C2GaSnV4 (P-6m2, #187)
functional: a learned potential, at 300 K with vibrations, on a structure that the potential relaxed and DFT didn't
V(300 K) from an ML potential including phonons: 12.69 Å3/atom

Li4SrP3 (P4/mmm)
functional: the RPA on the volume (on r2SCAN's orbitals)
volume in the random-phase approximation: 17.60 Å3/atom

CePtSb (F-43m, #216)
functional: hybrid DFT (HSE06)
computed direct band gap: 1.00 eV

Ba3CoO5 (I4/mcm, #140)
functional: r2SCAN+U
computed energy band gap: 0.98 eV

pyrite-type MnTe2
functional: DFT (r2SCAN)
crystal density: 6.13 g/cm³
E_hull (compound itself excluded from the hull): 0 meV/atom
cohesive energy E_c: 2.99 eV/atom
electronic density of states at the Fermi level N(E_F): 0.02 per eV per atom
measured: density = 6.15 g/cm³ (from lattice constant)

Ba2CaP2 (Ibam)
functional: diffusion Monte Carlo on cohesion (with LDA's fixed nodes, against r2SCAN+rVV10)
DMC correction to the cohesive energy: -0.35 eV/atom

ye'elimite (Ca4Al6O12(SO4)) (I-43m), (100) surface
functional: DFT (r2SCAN)
surface formation energy: 1.65 J/m²

O11S2V2 (C2/c, #15)
functional: r2SCAN+rVV10
crystal density: 3.17 g/cm³
E_hull (compound itself excluded from the hull): -48 meV/atom
cohesive energy E_c: 5.05 eV/atom

C20H19O4NS (P1, #1)
functional: G0W0 from r2SCAN, before the exciton
computed G0W0 band gap without excitonic effects: 5.04 eV

As4Ga4HgSe (R3m, #160)
functional: r2SCAN+rVV10
modulus of rigidity: 38 GPa
E: 97 GPa

Na4TiO4 (P-1)
functional: DFT (r2SCAN)
computed energy band gap: 4.01 eV

S3SnSr (Pnma, #62)
functional: r2SCAN+rVV10
V/N: 22.6 Å3/atom

BaS4O13 (C2/c)
functional: DFT (r2SCAN)
magnetic moment per atom: 0.00 μ_B/atom

F3Mo (R-3c, #167)
functional: r2SCAN+U
maximum local moment m_max: 1.75 Bohr magnetons
saturation magnetic polarisation J_s: 0.00 T
FM stabilisation energy against the most favourable competing order: -12 meV per magnetic atom
measured: ordered moment = 3 μB (rhombohedral VF3 type, for Mo, approximate, neutron diffraction)

SiZr2 (I4/mcm, #140)
functional: DFT (r2SCAN)
lowest principal value of ρ_e-ph at 300 K from the r2SCAN functional: 12.04 micro-ohm cm
ρ_max/ρ_min over crystal directions in r2SCAN: 2.61
r2SCAN electron-phonon resistivity at 77 K in the Ziman approximation: 2.44 micro-ohm cm
r2SCAN relative temperature coefficient of the electron-phonon resistivity, d(ln ρ)/dT, at 300 K: 0.380 % per K
Drude momentum relaxation time at T = 300 K calculated with r²SCAN: 19.1 fs
plasma energy ħω_p (r2SCAN): 3.54 eV

Zr2N2S (P63/mmc)
functional: hybrid DFT (HSE06)
computed direct band gap: 2.63 eV

Ag2GaBSe4 (I-4)
functional: hybrid DFT (HSE06)
computed direct band gap: 1.99 eV

Li3N4Ni4Sr3 (Immm, #71)
functional: DFT (r2SCAN)
remark: the magnetic order is undecided
maximum local moment m_max: 0.11 Bohr magnetons
saturation magnetic polarisation J_s: 0.03 T
magnitude of the spin polarization at the Fermi level: 13 %
FM stabilisation energy against the most favourable competing order: -6 meV per magnetic atom

BiInS2 (P2_1/m, #11)
functional: DFT (r2SCAN)
crystal density: 5.97 g/cm³
E_hull (compound itself excluded from the hull): 19 meV/atom
cohesive energy E_c: 3.20 eV/atom

MnSe2O5 (C2/c)
functional: r2SCAN+U
V/N: 14.2 Å3/atom
measured: MnSe2O5 (Pbcn): volume = 14.21 Å³/atom (diffraction)

spinel MnFe2O4 (Fd-3m)
functional: r2SCAN+U
maximum local moment m_max: 3.99 Bohr magnetons
saturation magnetic polarisation J_s: 0.75 T
FM stabilisation energy against the most favourable competing order: -170 meV per magnetic atom
measured: ordered moment = 4.6 μB (spinel, for Mn, 4.2 K, tetrahedral A site, neutron diffraction), saturation magnetisation = 0.515 T (spinel, 290 K)

Co2Si2Zr (I4/mmm, #139), compare: elements
functional: DFT (LDA)
V_LDA: 12.84 Å3/atom
LDA-calculated formation enthalpy ΔH_f at 0 K: -0.923 eV/atom

Te2Y (Immm, #71)
functional: r2SCAN+rVV10
incompressibility: 52 GPa

O8V3Zn2 (P6_3mc, #186)
functional: r2SCAN+U
modulus of rigidity: 58 GPa
E: 155 GPa

wurtzite LiBr (P63mc)
functional: derived from diffusion Monte Carlo on cohesion (with LDA's fixed nodes) and from the RPA on formation and cohesion (on r2SCAN's orbitals)
cohesive-energy deficit in the random-phase approximation (RPA): 0.23 eV/atom

Ge3La2Pt (P6/mmm, #191)
functional: DFT (r2SCAN)
ΔH_f: -1.06 eV/atom

CeNi2Sn2 (P4/nmm, #129)
functional: DFT (r2SCAN)
magnetic moment per atom: 0.00 μ_B/atom

B4Mn2V (Immm, #71)
functional: r2SCAN+DMFT at 600 K with a fixed double counting
magnetic-ion contribution to the states at the poorer edge of the DMFT gap (0 if there is no gap or a wide band sets it): 0.00 %

rock-salt MnO (Fm-3m, #225)
functional: hybrid DFT (HSE06)
V/N: 10.8 Å3/atom
measured: volume = 10.97 Å³/atom (diffraction)

Gd3InO6 (Ia-3)
functional: hybrid DFT (HSE06)
computed energy band gap: 3.66 eV

Ni3PdSi4 (P2_1/m, #11)
functional: DFT (r2SCAN)
magnetic moment per atom: 0.00 μ_B/atom

AlScTe3 (Ama2, #40)
functional: diffusion Monte Carlo on cohesion (with LDA's fixed nodes)
DMC atomization energy per atom: 3.93 eV/atom